Simulation summary

Sr3Mg2 (101) in P4/mmm (slab thickness = 12.3 Å) was studied in BLYP (remark: doubtful: it includes the strain energy of another functional's geometry), where its specific surface energy equals 0.33 J/m2. Within r2SCAN+D3(BJ), P substituting for Se (site 4 of 7) in Hf4Se7Te in P3m1 (1 in 21) is found to have an a of 3.763 angstrom, a lattice constant c of 24.84 angstrom, a doped-site bond distance d_avg, averaged over the 3 nearest neighbours of 2.531 angstrom and a relative change in volume per atom of -1.336 %. LaScNi2Ga2 (10-10) in P-3m1 (slab thickness = 11.0 Å) was studied in r2SCAN, where its specific surface energy equals 1.70 J/m2. Within LDA+U, Gd2Au2Sn (100) in P4/mbm (slab thickness = 3.9 Å) (remark: doubtful: it includes the strain energy of another functional's geometry) is found to have a specific surface energy of 1.32 J/m2. Within PBEsol, Cs2SnCl2I2 in I4/mmm is found to have an enthalpy of formation of -1.51 eV/atom. Within HSEsol, TaRhAl2 (110) in P4/mmm (slab thickness = 8.3 Å) is found to have a N(E) within ~0.2 eV of EF of 0.433 states/eV per atom. A sheet of PtOF2 in Pca21 (1 layer) was studied in GAM, where its conduction band minimum below the vacuum level equals 8.26 eV. Within rVV10, HfTi4S10 in P-3m1 (remark: doubtful: the average over energy may be far from the value at the Fermi level itself, and can even change the other way) is found to have a N(E) within ~0.4 eV of EF of 0.237 states/eV per atom. A neutral S-on-N antisite (site 2 of 3) in VS2N3Br2 in P-1 (32-atom cell) was studied in rVV10, where its calculated energy separation between the highest filled and lowest empty states equals 0.228 eV. Within PBEsol, neutral Cr on the Pt site in CrPt in P4/mmm (32-atom simulation cell) (remark: not the ground state) is found to have an average nearest-neighbor outward relaxation at the defect site of -0.089 angstrom and a largest atomic shift in the host crystal of 0.136 angstrom. Sb substituting for Si in LaCu6Si2 in P4/mmm (12.5% Sb) was studied in PBEsol, where its N(E) within ~0.4 eV of EF equals 0.367 states/eV per atom. Within MS1, InSb2Te3Se in Pm (remark: doubtful: it includes the strain energy of another functional's geometry) is found to have a ΔE_mix vs. R-3m InSb2Te4 and R-3m InSb2Se4 of 6.724 meV per atom. Within HISS, an As-for-S substitution (5-fold site) in CsPS3 in Immm (1/18 substitution) is found to have a calculated largest energy gap near the Fermi level of 1.720 eV, a calculated energy separation between the highest filled and lowest empty states of 1.720 eV, a cell spin magnetic moment of 1 μ_B and a maximum local spin moment of 0.344 μ_B. Within MACE-MPA-0 (machine-learned potential), Si substituting for Al in UAl3 in Pm-3m (1 in 24) (remark: not the ground state) is found to have a substitutional energy of -0.40 eV. Within optB88-vdW, the (110) surface of CrB-type YGe in Cmcm (15.8 Å film) (remark: doubtful: it includes the strain energy of another functional's geometry) is found to have a specific surface energy of 1.64 J/m2. Within HSE06, a Ca-for-Y substitution (site 1 of 2) in LaY2Sc3O9 in P1 (1/4 substitution) is found to have a calculated largest energy gap near the Fermi level of 3.567 eV, a calculated energy separation between the highest filled and lowest empty states of 1.365 eV, a cell spin magnetic moment of 1 μ_B and a maximum local spin moment of 0.615 μ_B. VW5Mo6 in Immm was studied in r2SCAN+SOC, where its N(E) within ~0.4 eV of EF equals 0.450 states/eV per atom. A sheet of HBiSe2O6 in Cc (1L) was studied in HSEsol+SOC, where its calculated band gap equals 4.27 eV. Within B3PW91, ZnTe in P6_422 is found to have a calculated largest energy gap near the Fermi level of 1.517 eV and a calculated energy separation between the highest filled and lowest empty states of 1.517 eV. Experiment gives ZnTe (F-43m) a band gap of 2.39 eV (2 K). A Ge-for-Si substitution in YAu2Si2 in I4/mmm (1/10 substitution) was studied in LDA, where its N(E) within ~0.4 eV of EF equals 0.249 states/eV per atom. Within SG4, Ta3Mo8 in C2/m (remark: doubtful: it includes the strain energy of another functional's geometry) is found to have an enthalpy of formation of -0.13 eV/atom. Within MACE-MPA-0 (machine-learned potential), an Y-for-Ba substitution in Ba2Ag3Sn5 in C222 (1/6 substitution) (remark: doubtful) is found to have a substitutional energy of 1.14 eV. A Sn-for-Si substitution in Sr3Al2Si2 in Immm (doped with 25% tin) was studied in OFR2, where its N(E) within ~0.4 eV of EF equals 0.332 states/eV per atom. Within PBEsol, TiCrN (100) in P4/nmm (slab thickness = 4.4 Å) (remark: doubtful) is found to have a net spin moment of 0.29 Bohr magnetons per atom. Co4PdPt3 in Cm was studied in BEEF-vdW, where its N(E) within ~0.4 eV of EF equals 1.008 states/eV per atom, its electron spin polarization in an energy window around EF equals -69.80 % and its maximum local spin moment equals 1.919 μ_B. A Cl-for-O substitution (site 2 of 2) in Mg2WMoO6 in R3 (1/24 substitution) was studied in v2-sregTM, where its N(E) within ~0.4 eV of EF equals 0.248 states/eV per atom, its electron spin polarization in an energy window around EF equals -74.37 %, its cell spin magnetic moment equals 6.995 μ_B and its maximum local spin moment equals 2.189 μ_B. Within SevenNet-0 (machine-learned potential), a neutral P-on-Al antisite (next to 4 Sb) in In3Al2P3Sb2 in Cm (30-atom cell, from the pure elements) is found to have a defect formation enthalpy ΔHf of 1.20 eV. Within r2SCAN, a (110) film of Hf5In3 (slab thickness ca. 11 Å, Miller indices {100} in the underlying cubic lattice, Sn substitution at the outermost In positions) is found to have a workfunction of 3.99 eV. The (100) surface of SrCu2As2 in P4/nmm (8.5 Å film) was studied in HSE12s, where its workfunction equals 4.24 eV. Zr3CoNi2Al3 in P-62m was studied in SevenNet-0 (machine-learned potential), where its enthalpy of formation equals -0.63 eV/atom. Within r2SCAN, an Au-for-Ru substitution in YRu2Ga2B in P4/mmm (1/8 substitution) is found to have a substitutional energy of 1.88 eV. A neutral Nb-on-Ta antisite (site 1 of 2) in Ti4Ta3NbC8 in P-1 (32-atom cell) was studied in r2SCAN+SOC, where its N(E) within ~0.4 eV of EF equals 0.291 states/eV per atom.